{"formula": "BaTi2O5", "sg": "#5", "xc": "r²SCAN", "bulk modulus B [GPa]": 132}
{"formula": "AlOF", "sg": "#62", "xc": "r²SCAN", "bulk modulus B [GPa]": 143}
{"formula": "CsIr2Sb2", "sg": "#139", "xc": "r2SCAN+rVV10", "bulk modulus B [GPa]": 50}
{"formula": "Y3Zr2N4", "sg": "P-3m1", "xc": "r²SCAN", "bulk modulus B [GPa]": 150}
{"formula": "tetragonal Mo2B", "xc": "r²SCAN", "bulk modulus B [GPa]": 305, "experiment": "bulk modulus = 310 GPa (powder, XRD in a diamond anvil cell to 40 GPa)"}
{"formula": "Eu3InO", "sg": "#221", "xc": "r²SCAN", "bulk modulus B [GPa]": 50}
{"formula": "MgTi4N5", "sg": "#71", "xc": "r²SCAN", "bulk modulus B [GPa]": 269}
{"formula": "Ir2HfSi", "sg": "#62", "xc": "r²SCAN", "bulk modulus B [GPa]": 253}
{"formula": "Y3TaN4", "sg": "#65", "xc": "r²SCAN", "bulk modulus B [GPa]": 209}
{"formula": "ZrCuSiAs", "sg": "#129", "xc": "r²SCAN", "bulk modulus B [GPa]": 133}
{"formula": "RbFe2Te3", "sg": "#63", "xc": "r²SCAN", "bulk modulus B [GPa]": 15}
{"formula": "Li2ThPt2", "sg": "I4/mmm", "xc": "r²SCAN", "bulk modulus B [GPa]": 79}
{"formula": "In4SbAs3", "sg": "P-43m", "xc": "r2SCAN+rVV10", "bulk modulus B [GPa]": 56}
{"formula": "La3MgN", "sg": "#221", "xc": "r²SCAN", "bulk modulus B [GPa]": 58}
{"formula": "Ti4N5", "sg": "#87", "xc": "r²SCAN", "bulk modulus B [GPa]": 237}
{"formula": "rock salt LuTe", "sg": "#225", "xc": "r2SCAN+rVV10", "bulk modulus B [GPa]": 75}